K₂BaCd₂Se₄ (space group No. 12) by HSE06 → calculated min. direct gap 2.270 eV
Ta₃W₃Mo₂ (space group No. 35) by EAM (force field) (remark: without LO-TO splitting) → top zone-centre optical mode 240 cm⁻¹
VRu2HfN4 (space group P3m1), on the lattice of VRu2MoN4 by PBEsol → N(E) within ~0.2 eV of EF 0.530 states/eV per atom
C₁₁H₁₅AgCl₂N₂O₂ (space group No. 1) by rVV10 (remark: doubtful: the cell isn't fully relaxed) → electron effective mass m* 5.34 m₀
Ag₂CdSnSTe₃ (space group No. 8), Cm order with 50% unlike pairs by HSE06 → enthalpy of formation -0.34 eV/atom
Pb₃HfMn₂O₉ (space group No. 164) by PBEsol → enthalpy of formation -1.90 eV/atom
K₃ScF₆ (space group No. 87) by r²SCAN0 → calculated bandgap energy 9.78 eV
MnCo₂Ge (space group No. 225), -1% biaxial strain in the (111) plane by HSE06 → N(E) within ~0.2 eV of EF 0.390 states/eV per atom, spin polarisation near the Fermi level -14.12 %, max. atomic spin moment ms 3.604 μB, E(ε) − E(0) 2.627 meV/atom, average in-plane stress (tensile positive) -3.790 GPa [lab value: unstrained MnCo2Ge (L21, Fm-3m): ordered moment = 3.6 μB (for Mn)]
C18H16Cl2N4O2Se2 (space group P-1) by r²SCAN+D3(BJ) → average volume per atom 10.9 A^3/atom
chalcopyrite MgSiAs2 (space group I-42d) by QSGW → calculated min. direct gap 1.980 eV, median photon energy hν for optical transitions 5.033 eV [lab value: band gap = 1.83 eV]
Au₂CdPbS₃Te (space group No. 8), on the lattice of Ag2CdPbS3Te by HISS → calculated bandgap energy 0.00 eV
Sm2CrMoO8 (space group I-4m2), +1.5% uniaxial strain along [001] by PBEsol → cell length a 7.341 angstrom, c-axis lattice parameter 6.569 angstrom, ρ 5.409 g/cm³, average nearest-neighbor distance ⟨dNN⟩ 1.844 angstrom, shortest Cr nearest-neighbour distance 1.698 angstrom, distance from Cr to its farthest first-shell neighbor 1.698 angstrom